Computed values

According to HSE06 hybrid DFT, Pt3SnO8 [R-3m, #166] has an average volume per atom of 14.0 Å^3/atom.
According to r2SCAN+U+rVV10, Co3Si2O5Cl4 [P31m, #157] has an average volume per atom of 14.8 Å^3/atom.
At the r2SCAN+U level, Ni7GeO12 [C2, #5] shows an average volume per atom of 10.0 Å^3/atom.
According to r2SCAN+rVV10, Be2PH [P21/c, #14] has an average volume per atom of 10.5 Å^3/atom.
At the r2SCAN meta-GGA level, Re4Al3 [R-3, #148] shows an average volume per atom of 14.1 Å^3/atom.
According to r2SCAN meta-GGA, MgNiSi [Pnma, #62] has an average volume per atom of 14.1 Å^3/atom.
According to r2SCAN+U, Na2NiO2 [I4/mmm, #139] has an average volume per atom of 13.9 Å^3/atom. Experiment gives Na2NiO2 (Cmc21) a volume of 11.84 Å³/atom (diffraction).
At the r2SCAN+rVV10 level, TlBiSb [Imm2, #44] shows an average volume per atom of 31.7 Å^3/atom.